| Formula | Symmetry | Case | Functional | Remark | Result | measured |
|---|---|---|---|---|---|---|
| PdAu | R-3m | +1.5% biaxial strain in the (0001) plane | DFT (PBEsol) | - | volume per atom 16 A^3/atom | - |
| MnNi | Amm2 | +3% uniaxial strain along [010], other dimensions held | DFT-LDA | - | largest atomic spin magnetic moment 2.558 μ_B; strain energy 6.108 meV atom⁻¹; applied uniaxial stress (σ > 0 for tension) 5.217 GPa | - |
| YFe5 | P6/mmm | -3% isotropic strain within the (0001) plane | DFT (PBEsol) | - | density of states within about 0.2 eV of the Fermi energy 0.880 states/eV per atom; spin polarization near the Fermi level 3.08 %; largest atomic spin magnetic moment 1.880 μ_B; mean biaxial stress (tension positive) -9.623 GPa | - |
| ZnSiO3 | Imm2 | +2.4% axial strain in the [100] direction | rigid-ion Morse (force field) | - | volume per atom 9 A^3/atom | unstrained ZnSiO3 (C2/c): volume = 11.05 Å³/atom (diffraction) |
| AlRe3 | Fm-3m | - | DFT (PBEsol) | without LO-TO splitting | highest Γ-point phonon frequency 329 1/cm | - |
| Cu3S2Se | P-6m2 | -1.2% uniaxial strain along [0001] | DFT (PBEsol) | doubtful | applied uniaxial stress (σ > 0 for tension) -1.876 GPa | - |
| In6AlP3Sb4 | R3m | at 0.5 gigapascals | DFT (PBEsol) | without LO-TO splitting | highest Γ-point phonon frequency 319 1/cm | - |
| Li4AgBr5 | R-3m | lattice parameters set to Li4AgCl5 values | DFT (PBE) | doubtful | harmonic mean of the directional hole effective masses 1.296 mₑ | - |
| anatase (TiO2) | - | - | DFT (PBEsol) | - | volume per atom 11 A^3/atom | volume = 11.17 Å³/atom (diffraction) |
| wurtzite AlN | P63mc | +0.75% isotropic strain within the (0001) plane | DFT-LDA | - | strain energy 1.644 meV atom⁻¹; mean biaxial stress (tension positive) 3.417 GPa | - |
| AlB2 | P6/mmm | - | DFT (r2SCAN) | - | incompressibility 193 GPa | bulk modulus = 170 GPa |
| ordered Mo0.5W0.5Se2 | P-3m1 | - | DFT-LDA | doubtful: it includes the strain energy of another functional's geometry | E_form -0.6 eV/atom | - |
| TaNbO5 | Pmc21 | - | DFT (PBEsol) | - | E_form -2.7 eV/atom | - |
| Cd2ZnSe3 | P3m1 | -1.5% isotropic strain within the (11-20) plane | DFT (PBEsol) | - | cell parameter a 4.157 Å; c 20.45 Å; density ρ 5.632 g/cc; average distance from each atom to its closest neighbor 2.524 Å; distance from zinc to the closest atom in its first coordination shell 2.430 Å; largest Zn–ligand distance in the first coordination shell 2.521 Å | - |
| beta-FeB | - | +1% isotropic strain within the (001) plane | DFT (PBEsol) | - | magnetic moment per atom 0.6 μ_B/atom | FeB (Pnma): net moment = 0.55 μB/atom (from magnetic isotherms, on a polycrystal) |
| Cd2AsBr | P3m1 | - | DFT (PBEsol) | without LO-TO splitting | highest Γ-point phonon frequency 208 1/cm | - |